Computed values

Calculations on MnFeAlAs in #4 (+1% [100] uniaxial strain) with DFT (PBEsol) yield a density of states within about 0.2 eV of the Fermi energy of 0.607 states/eV per atom, a spin polarisation near the Fermi level of -59.78 %, a maximum local spin moment of 1.920 Bohr magnetons, a total energy per atom referenced to zero strain of 0.921 meV atom⁻¹ and a uniaxial normal stress (compression negative) of 2.308 GPa.
With LAK, we obtain for CoFe in #221 a cell volume per atom of 12.1 Å^3/atom. In experiments on it, the volume is 11.66 Å³/atom (diffraction).
With r²SCAN+D3(BJ), we obtain for W2MoReS8 in #187 (remark: doubtful: it includes the strain energy of another functional's geometry) a ΔEf of -0.86 eV atom⁻¹.
Calculations on ordered Sc0.6Al0.4N in #71 ((001) biaxial strain, ε = +0.5%) with DFT (PBEsol) yield a hole eff. mass (directional harmonic avg.) of 0.394 m₀, a total energy per atom referenced to zero strain of 0.772 meV atom⁻¹ and an avg. in-plane stress (+ = tension) of 2.548 GPa.
Calculations on KBiSn2O6 in #123 with MACE-MPA-0 (machine-learned potential) (remark: without LO-TO splitting) yield a top zone-centre optical mode of 719 cm^-1.
Calculations on AlVO4 in P-421m with HSE06 hybrid DFT yield a computed Eg of 1.99 eV.
Calculations on InGaAl2O6 in #146 ((0001) biaxial strain, ε = -1.2%) with GW (G0W0 from PBE) yield a computed Eg^dir of 5.189 eV.
With PET-MAD-S 1.6 (machine-learned potential), we obtain for PtBi2 in P31m a cell volume per atom of 26.6 Å^3/atom. Measurements on PtBi2 (Pa-3) find a volume of 25.08 Å³/atom (diffraction).
With GW (G0W0 from PBE), we obtain for B-alpha CsSnI3 a computed Eg^dir of 0.818 eV.
With PBE+D3(BJ), we obtain for HfZrS4 in P2/m (+2% biaxial strain in the (100) plane) (remark: doubtful) a ⟨ε∞⟩ of 9.043 and a directionally averaged long-wavelength refractive index of 3.007.
With GW (G0W0 from PBEsol), we obtain for BaMg2P2 in #164 ((0001) biaxial strain, ε = +2.25%) a computed Eg^dir of 2.588 eV.
With Stillinger-Weber (force field), we obtain for ordered Zn0.5Hg0.5Te in #156 a bulk modulus B of 48 GPa.
With DFT (PBEsol), we obtain for Y2Re4SiGeC2 in Amm2 (-1.6% biaxial strain in the (001) plane) a density of states within about 0.2 eV of the Fermi energy of 0.474 states/eV per atom, a total energy per atom referenced to zero strain of 8.648 meV atom⁻¹ and an avg. in-plane stress (+ = tension) of -5.541 GPa.
Calculations on ScTaN2 in P63/mmc (+1.5% shear strain between [11-20] and [0001]) with DFT (PBE) yield a mean nearest-neighbor separation of 2.198 Å, a minimum first-shell coordination distance d_min of Sc of 2.195 Å and a longest center-to-vertex distance in the Sc coordination polyhedron of 2.225 Å.
With MACE-MPA-0 (machine-learned potential), we obtain for Ta2O5 in I4/mmm (at 2.5 GPa) a cell volume per atom of 18.6 Å^3/atom. Experimentally, Ta2O5 (Pmmm) at ambient pressure has a volume of 12.73 Å³/atom (diffraction).
Calculations on WTiSSe3 in P3m1 (+2% biaxial strain in the (0001) plane) with GFN1-xTB (tight binding) yield a density of states within about 0.2 eV of the Fermi energy of 0.313 states/eV per atom, a total energy per atom referenced to zero strain of 7.097 meV atom⁻¹ and an avg. in-plane stress (+ = tension) of 2.971 GPa.
Calculations on K2AuAs in #63 ((001) biaxial strain, ε = +2%) with DFT (PBEsol) yield a cell volume per atom of 29.5 Å^3/atom.
With DFT (PBE), we obtain for wurtzite AlN in #186 ((11-20) biaxial strain, ε = -4.5%) a total energy per atom referenced to zero strain of 50.99 meV atom⁻¹ and an avg. in-plane stress (+ = tension) of -16.41 GPa.
With DFT-LDA, we obtain for Fe3Co10Pd in #156 a density of states within about 0.4 eV of the Fermi energy of 1.409 states/eV per atom, a spin polarisation near the Fermi level of -13.12 % and a maximum local spin moment of 1.918 Bohr magnetons.
With DFT (PBEsol), we obtain for cuprite (Cu2O) a hole eff. mass (directional harmonic avg.) of 0.348 m₀, a modulus of rigidity (Hill average) of 5.65 GPa, a VRH Young's modulus of 16.72 GPa, a stiffness matrix element C11 of 140.1 GPa and a stiffness matrix element C12 of 125.2 GPa. In experiments on it, the hole mass is 0.56 m_e, the shear modulus is 10.3 GPa (Cu2O type, 293 K, Hill average from single-crystal elastic constants, ultrasonic pulse), the Young's modulus is 30.1 GPa, the C11 is 126.1 GPa (cuprite, 293 K) and the C12 is 108.6 GPa (cuprite, 293 K).
Calculations on WMo6C7 in P-6m2 (-0.8% biaxial strain in the (11-20) plane) with r2SCAN meta-GGA yield a cell volume per atom of 10.3 Å^3/atom.
With PET-OMAD-S (machine-learned potential), we obtain for GaAlPSb in #119 a bulk modulus B of 63 GPa.
Calculations on Pb2HfSnO6 in P4/mmm (at 2.5 GPa) with DFT (PBE) yield a cell volume per atom of 14.0 Å^3/atom.
With r2SCAN meta-GGA, we obtain for Ti3Cu2Al in Pmmn (+0.8% uniaxial strain along [010]) a lattice parameter along the a axis of 2.895 Å, a unit-cell edge length b of 8.704 Å, a c of 7.110 Å, a density of 5.519 g/cc, a mean nearest-neighbor separation of 2.604 Å and a minimum first-shell coordination distance d_min of Ti of 2.698 Å.
With HSE06@PBE, we obtain for ordered Sn0.25Si0.75O2 in #12 (-3% [010] uniaxial strain) a computed Eg of 5.71 eV.
With r²SCAN+D3(BJ), we obtain for MoReS4 in #12 a cell volume per atom of 17.7 Å^3/atom.
Calculations on Y3PbC in Pm-3m with DFT (PBE) yield a density of states within about 0.2 eV of the Fermi energy of 0.472 states/eV per atom, an intraband plasma frequency ωp (isotropic average) of 3.145 eV and a ρ × λ (directional average) of 21.86 10⁻¹⁶ Ω m².
Calculations on MgCd2Zn3O6 in #21 (sheared by +3% between the [100] and [010] axes) with DFT (PBE) yield a total energy per atom referenced to zero strain of 2.048 meV atom⁻¹ and a shear stress σs of 1.569 GPa.
With DFT (PBE), we obtain for CuBiCl4 in C2/m (remark: doubtful) a hole eff. mass (directional harmonic avg.) of 2.345 m₀.
With DFT-LDA, we obtain for WGeSi in #63 a lattice parameter along the a axis of 4.587 Å, a unit-cell edge length b of 7.965 Å, a c of 4.583 Å, a density of 11.29 g/cc and a mean nearest-neighbor separation of 2.617 Å.
With HSE06@PBE, we obtain for Nb2O5 in I4/mmm (at 7.5 GPa) a computed Eg^dir of 3.046 eV. Measurements on Nb2O5 (orthorhombic, Pbam) at ambient pressure find a band gap of 3.5 eV.
With DFT (PBE), we obtain for Sc2GaAlO6 in R3 a density of 4.446 g/cc, a mean nearest-neighbor separation of 1.955 Å, a lattice parameter along the a axis of 5.171 Å, a c of 13.68 Å and a mean bond length between the Ga site and its 6 nearest neighbours of 2.046 Å.